DFT results

TiMo3Si2C6 (P3m1, trigonal), B_C center (site 5 of 6), on 1 of 24 sublattice sites by DFT (PBEsol) (remark: doubtful: the cell isn't fully relaxed) -> energy of substitution 0.59 eV
rhombohedral LaGaO3 (R-3c) by GW (G0W0@HSE06) -> calculated max. energy gap near EF 6.181 eV, calculated electronic gap between occupied and empty levels 6.181 eV [experimental value: LaGaO3 (Pnma): band gap 4.4 eV]
InTe (Fm-3m), Au substituting for In, 1 in 16 by r2SCAN meta-GGA -> energy of substitution 0.62 eV
In3AsSb2 (Cm), neutral In-on-As antisite (5-fold site), 24-atom cell, from the pure elements by r2SCAN meta-GGA (remark: doubtful: it includes the strain energy of another functional's geometry) -> formation energy E_f 0.30 eV
Ti2VCN2 (I4/mmm, tetragonal) by r2SCAN meta-GGA -> a-axis length 2.961 Å, unit cell dimension c 12.77 Å, crystallographic density Dx 5.535 g/cc, average nearest-neighbor distance 2.078 Å, minimum nearest-neighbour distance 2.061 Å
W3MoN4 (Pmn2_1, orthorhombic), (110)-oriented surface, 8.1 Å thick by r2SCAN meta-GGA -> surface energy σ 1.68 J m-2
AlB2-type HfB2 (P6/mmm, hexagonal) by r2SCAN+SOC (remark: doubtful: it includes the strain energy of another functional's geometry) -> E_f -1.07 eV atom⁻¹ [experimental value: formation enthalpy -80 kcal/mol (298 K)]
Y3Cu2Zn4, (001) film, about 8 Å thick (on the ordered crystal's own axes), with La for the outermost Y by HSE06 hybrid DFT -> work function 3.21 eV
HfTe (P4/nmm), sheet, 2 layers by DFT-LDA -> mean density of states in a window of roughly ±0.2 eV centred on EF 0.715 states/eV per atom
TiNiCuAl (F-43m, cubic), (110)-oriented surface, 8.3 Å thick by r2SCAN meta-GGA -> work function 4.38 eV
CoPdNi2Si4 (Pm, monoclinic) by HSE06 hybrid DFT -> mean density of states in a window of roughly ±0.4 eV centred on EF 0.176 states/eV per atom
HfTiBi (Pnma, orthorhombic), (001)-oriented surface, 9.1 Å thick by HSE06 hybrid DFT -> work function 3.95 eV
W2SSe3 (P3m1), Sb substituting for W (site 4 of 4), 1 in 12 by r2SCAN+rVV10 -> a-axis length 3.304 Å, unit cell dimension c 25.92 Å, average bond length at the dopant site (6 nearest neighbors) 2.707 Å, change in average atomic volume 2.158 %
Y2NBi (P4/nmm, tetragonal), (100)-oriented surface, 9.0 Å thick by DFT (PBEsol) -> electron affinity (EA) 3.03 eV
GaAl2Sb3 (Cc, monoclinic), Te_Sb center (site 1 of 3), 16.7% Te-doped by r2SCAN+D3(BJ)-ATM -> calculated max. energy gap near EF 1.031 eV, calculated electronic gap between occupied and empty levels 0.000 eV
Y2VPO8 (I-4m2), N substituting for P, 1 in 4 by DFT (PBEsol) -> energy of substitution 9.61 eV
CaZr5N6 (C2/m) by BEEF-vdW (remark: doubtful: it includes the strain energy of another functional's geometry) -> E_f -1.63 eV atom⁻¹
KCrS2 (R3m), Ti substituting for Cr, 1 in 7 by DFT (PBEsol) (remark: doubtful: the cell isn't fully relaxed) -> calculated max. energy gap near EF 0.723 eV, calculated electronic gap between occupied and empty levels 0.000 eV
Bi3GaO6 (P2_1/c, monoclinic), (001)-oriented surface, 4.1 Å thick by DFT-LDA (remark: doubtful: the cell's symmetry or starting geometry may have kept it from a lower structure) -> ionization potential 4.72 eV
HfTiSi (Pnma, orthorhombic), (010)-oriented surface, 7.3 Å thick by optB88-vdW (remark: doubtful: it includes the strain energy of another functional's geometry) -> surface energy σ 2.28 J m-2
TiSnPt2S8 (P3m1, trigonal), P_S center (site 5 of 8), on 1 of 32 sublattice sites by optPBE-vdW -> calculated electronic gap between occupied and empty levels 0.000 eV
ε-InSe (P-6m2), sheet, 2 layers by SCAN -> calculated E_gap 1.38 eV [experimental value: InSe (P-6m2): optical gap 1.9 eV (film, 2 layers, 300 K, photoluminescence)]
CuAl11 (C2/m, monoclinic) by SevenNet-l3i5 (machine-learned potential) -> E_f -0.01 eV atom⁻¹
La4PtPd3 (Pmm2, orthorhombic) by rMS-RPBEl -> mean density of states in a window of roughly ±0.4 eV centred on EF 0.742 states/eV per atom
LaSe2 (Pma2, orthorhombic), S_Se center (site 4 of 4), on 1 of 16 sublattice sites by DFT-LDA -> calculated electronic gap between occupied and empty levels 0.065 eV
Sr2CaAg6 (P6/mmm, hexagonal), (10-10)-oriented surface, 7.1 Å thick by AM05 (remark: doubtful: it includes the strain energy of another functional's geometry) -> surface energy σ 0.86 J m-2
SrLaAuIn (F-43m, cubic), Ba_La center, on 1 of 8 sublattice sites by vdW-DF2 -> mean density of states in a window of roughly ±0.4 eV centred on EF 0.725 states/eV per atom
MoP (P3m1, trigonal), Ge_Mo center, on 1 of 18 sublattice sites by DFT (PBEsol) -> mean density of states in a window of roughly ±0.4 eV centred on EF 0.423 states/eV per atom
LiZrPdAl (F-43m), Ta substituting for Zr, 1 in 8 by HSE06 hybrid DFT (remark: doubtful: it includes the strain energy of another functional's geometry) -> energy of substitution 1.91 eV
Zr3NbC4 (Cmmm, orthorhombic), Mn_Zr center (site 1 of 2), on 1 of 12 sublattice sites by SevenNet-0 (machine-learned potential) -> energy of substitution 3.64 eV
LiGeBiTe3 (P3m1, trigonal) by PET-OMat-S (machine-learned potential) -> elastic stiffness c44 14.89 GPa, isotropic Poisson ratio (VRH) 0.266, polycrystalline longitudinal sound velocity 2.862 km/s, polycrystalline shear wave velocity 1.615 km/s, elastic-constant Debye temperature TD 173.4 K
Ga8AsSb7 (P2, monoclinic), As_Ga^× center (site 2 of 4), 32-atom host supercell, chemical potentials taken from the elemental phases by PET-OMAD-S+D3(BJ) (machine-learned potential) -> formation energy E_f 1.21 eV